DFT results

Calculations on Mg2AsN3 (Cmc2_1) (shear strain of +1.12% between the [100] and [001] directions) with LAK yield a theoretical band gap of 3.67 eV.
With r2SCAN+D3(BJ), we obtain for CClN (I4mm) (at 4 GPa) a theoretical band gap of 4.80 eV.
With HSE06, we obtain for CdPb4S4Se (R3m) (with the lattice vectors of MgPb4S4Se) a theoretical band gap of 0.93 eV.
Calculations on Cu2HgSiSeS2Te (Cm) (+1% uniaxial strain along [001]) with revM11 yield a theoretical band gap of 5.72 eV.
Calculations on AgAuZnSiS4 (I-4) ((001) in-plane biaxial strain of +1%) with optB88-vdW yield a theoretical band gap of 0.90 eV.
Calculations on Ga2CO (R-3m) (with the lattice vectors of Al2CO) with PBEsol yield a theoretical band gap of 0.00 eV.
With LDA, we obtain for B3N2As (R32) a theoretical band gap of 1.01 eV.
With GAM, we obtain for FeTi2Ge2 (P4/mbm) (remark: doubtful: it relaxed to a cell whose proportions differ from the given one's by over 8%) a theoretical band gap of 0.00 eV.
With rev-vdW-DF2, we obtain for In2Ga4SeS5 (Cm) (shear strain of +1.8% between the [010] and [100] directions) a theoretical band gap of 0.84 eV.
Calculations on ordered In0.25Al0.5Ga0.25P0.75Sb0.25 (Ima2) with r²SCAN yield a theoretical band gap of 0.86 eV.
Calculations on Ga2Al2NP3 (P3m1) ([0001] axis strained uniaxially by -1.5%) with B3PW91 yield a theoretical band gap of 1.45 eV.
With HISS, we obtain for AuRuNiSi3 (Pm) a theoretical band gap of 0.00 eV.
Calculations on Sc2BiSbSe6 (Cm) with MVS (remark: doubtful: the k-points may have missed a band edge, or a crossing of bands) yield a theoretical band gap of 1.46 eV.
With optB88-vdW, we obtain for O1-NiO2 (P-3m1) (+1.6% uniaxial strain along [1-100], other dimensions held) (remark: doubtful: it relaxed to a cell whose proportions differ from the given one's by over 8%) a theoretical band gap of 0.77 eV.
Experimentally, GaS (3-layer polytype, R-3m) has a band gap of 2.55 eV (film, room-temperature photoluminescence). Calculations on GaS (R-3m) with r2SCAN+D3(BJ) yield a theoretical band gap of 1.98 eV.
Experiment gives unstrained WO3 (monoclinic, P21/c) a band gap of 2.8 eV. With DD-RSH-CAM+SOC, we obtain for monoclinic WO3 (P21/c) (+1.5% biaxial strain in the (010) plane) a theoretical band gap of 3.21 eV.